Calculated properties

Q: What does HSE06 hybrid DFT give for Hf₂ZrN₄ (Pnma, orthorhombic)?
A: The calculated least direct gap is 2.00 eV and the calculated band gap with spin-orbit coupling is 1.99 eV.

Task: estimate the HSE06 hybrid DFT result for Mg2GaPN4 (Pmn21).
Answer: calculated least direct gap 4.07 eV, density 3.89 g/cm³ and energy above competing phases 32 meV/atom

Q: What does r2SCANh give for CuTaO₃ (C2/m, monoclinic)?
A: The calculated least direct gap is 2.64 eV, the density is 7.08 g/cm³ and the energy above competing phases is 39 meV/atom.
As measured, CuTaO3 (R-3c) has a band gap of 2.23 eV (powder, diffuse reflectance).

Task: estimate the HSE06 hybrid DFT result for chalcopyrite CuGaS₂.
Answer: calculated least direct gap 2.20 eV and calculated band gap with spin-orbit coupling 2.20 eV
In experiments on it, the band gap is 2.43 eV (chalcopyrite, 300 K) and the band gap is 2.38 eV (chalcopyrite, 298 K).

Q: What does HSE06 hybrid DFT give for CeHf₃O₈ (P1̄, triclinic)?
A: The calculated least direct gap is 3.98 eV and the calculated band gap with spin-orbit coupling is 3.85 eV.

Task: estimate the HSE06 hybrid DFT result for SrNb₈O₁₄ (Pbam, orthorhombic).
Answer: calculated least direct gap 0.92 eV

Q: What does HSE06 hybrid DFT give for PbTi₂O₆ (P3̄1m, trigonal)?
A: The calculated least direct gap is 2.97 eV, the density is 6.53 g/cm³ and the energy above competing phases is 39 meV/atom.

Q: What does HSE06 hybrid DFT give for SiBrCl₂ (C2/m, monoclinic)?
A: The calculated least direct gap is 6.00 eV, the density is 1.80 g/cm³ and the energy above competing phases is 16 meV/atom.

Q: What does r2SCAN+U give for Ba₂PrV₃O₁₁ (P2₁/c, monoclinic) (remark: 4f levels left out)?
A: The calculated least direct gap is 3.97 eV.

Q: What does HSE06 hybrid DFT give for LiMnVF₆ (P4₂nm, tetragonal)?
A: The calculated least direct gap is 3.69 eV, the density is 3.56 g/cm³ and the energy above competing phases is -5 meV/atom.
In the lab, LiMnVF6 (trigonal, LiMnGaF6 type, P321) shows a density of 3.705 g/cm³ (X-ray density).

Task: estimate the HSE06 hybrid DFT result for Sb₂SiO₅ (C2/c, monoclinic).
Answer: calculated least direct gap 4.62 eV, calculated band gap with spin-orbit coupling 4.59 eV, density 5.15 g/cm³ and energy above competing phases 54 meV/atom

Q: What does HSE06 hybrid DFT give for defect chalcopyrite ZnGa₂Se₄ (I4̄, tetragonal)?
A: The calculated least direct gap is 2.49 eV, the calculated band gap with spin-orbit coupling is 2.34 eV, the density is 5.04 g/cm³ and the energy above competing phases is -26 meV/atom.
Experiment gives it a band gap of 2.2 eV (defect chalcopyrite, 298 K, approximate) and a density of 5.21 g/cm³ (defect chalcopyrite, structure type marked uncertain).

Q: What does HSE06 hybrid DFT give for Ag₂GeTe₂S (Cmc2₁, orthorhombic)?
A: The calculated least direct gap is 0.89 eV and the calculated band gap with spin-orbit coupling is 0.61 eV.

Q: What does HSE06 hybrid DFT give for CF-type CaAl₂O₄?
A: The calculated least direct gap is 6.75 eV.

Q: What does HSE06 hybrid DFT give for TlBS₃ (P2₁/c, monoclinic)?
A: The calculated least direct gap is 2.80 eV and the calculated band gap with spin-orbit coupling is 2.46 eV.

Task: estimate the HSE06 hybrid DFT result for GdTeCl (Pmmn).
Answer: calculated least direct gap 2.38 eV

Q: What does PBE0 give for Ca₄IrO₆ (R3̄c, rhombohedral)?
A: The calculated least direct gap is 2.15 eV, the density is 5.31 g/cm³ and the energy above competing phases is 21 meV/atom.

Task: estimate the HSE06 hybrid DFT result for Ba₂Sr₂CaTi₅O₁₅ (Amm2, orthorhombic).
Answer: calculated least direct gap 4.05 eV, calculated band gap with spin-orbit coupling 3.67 eV, density 5.28 g/cm³ and energy above competing phases 13 meV/atom

Task: estimate the r2SCAN+rVV10 result for AlSe (P6̄m2, hexagonal).
Answer: calculated least direct gap 2.63 eV

Q: What does rev-vdW-DF2 give for LaOBr (P4/nmm, tetragonal)?
A: The calculated least direct gap is 3.62 eV.
Experimentally, it has an optical gap of 5.35 eV (powder, diffuse reflectance edge).

Q: What does HSE06 hybrid DFT give for Bi₂O₂(SO₄) (C2/c, monoclinic)?
A: The calculated least direct gap is 4.48 eV, the density is 7.59 g/cm³ and the energy above competing phases is -21 meV/atom.

Task: estimate the HSE06 hybrid DFT result for SrLa₄ON₄ (I4/m, tetragonal).
Answer: calculated least direct gap 1.37 eV, density 6.49 g/cm³ and energy above competing phases 24 meV/atom

Task: estimate the HSE06+D3 result for Bi₂Te₃ (R3̄m, rhombohedral).
Answer: calculated least direct gap 0.63 eV, density 8.21 g/cm³ and energy above competing phases -59 meV/atom
Measurements on Bi2Te3 (R-3m) find a smallest direct gap of 0.18 eV and a density of 7.73 g/cm³ (298 K).

Task: estimate the r2SCAN meta-GGA result for AgCuMgSiS₄ (Pc, monoclinic).
Answer: calculated least direct gap 2.07 eV